yttrium tantalate (No. 65) by PBE (remark: doubtful) → mean electron mass 0.88 electron masses
CdCo2O3 (No. 12), +2% (001) biaxial strain, out-of-plane dimension fixed by PBE → density of states within about 0.4 eV of the Fermi level 0.632 states/eV per atom, largest spin moment on one atom 2.378 μB, energy relative to the unstrained cell 8.694 meV/atom, mean in-plane stress, positive in tension 6.964 GPa
GaAlP2 (No. 8) by vdW-DF-cx → hole mass (harmonic mean over directions) 0.338 m_e
PtSi (P213) by PBE → lowest optical phonon at the zone centre (negative if imaginary) 51.25 cm⁻¹
Ag3CuIn8 (No. 21), (001)-plane biaxial strain: -4.5% by r²SCAN → mean in-plane stress, positive in tension -7.662 GPa
In3GaAl2N6 (No. 156), +1.6% [11-20] uniaxial strain, lateral dimensions fixed by PBE → calculated band gap 0.31 eV
Tl2FBr (No. 123) by LDA → volume 27.8 Å³ per atom
AlB2N3 (Cmc21), -0.8% biaxial strain in the (010) plane by r²SCAN → calculated smallest direct gap 5.094 eV
Zn2InGaAl2O8 (No. 6) by PBEsol+D3 (remark: doubtful) → hole mass (harmonic mean over directions) 1.696 m_e
tungsten ditelluride, ultrathin sheet, in-plane strain: +0.5%, biaxial by HSEsol (remark: doubtful: the step to a band edge, which was taken from another method's bands, may not hold here) → calculated band gap 1.67 eV
Ta2W3 (C2/m) by PBEsol → volume 16.3 Å³ per atom
CoAu2AgSn4 (P2/m) by PBE → volume 21.8 Å³ per atom
MgCd5S6 (No. 156) by PBEsol → lowest optical phonon at the zone centre (negative if imaginary) 26.46 cm⁻¹
InAlN2 (Pna21) by HSE06@PBE → calculated band gap 2.58 eV [experimental value: Al0.5In0.5N (alloy, wurtzite, P63mc): optical gap 2.56 eV (film, sputtered on sapphire, degenerate n-type 10^20-10^21 cm-3, Burstein-Moss shifted)]
NiClI, ultrathin sheet, in-plane strain: -0.5%, biaxial by HSE03 → largest spin moment on one atom 1.525 μB
cuprite (cuprous oxide) by LDA+U → volume 12.5 Å³ per atom [experimental value: volume 12.96 Å³/atom (diffraction)]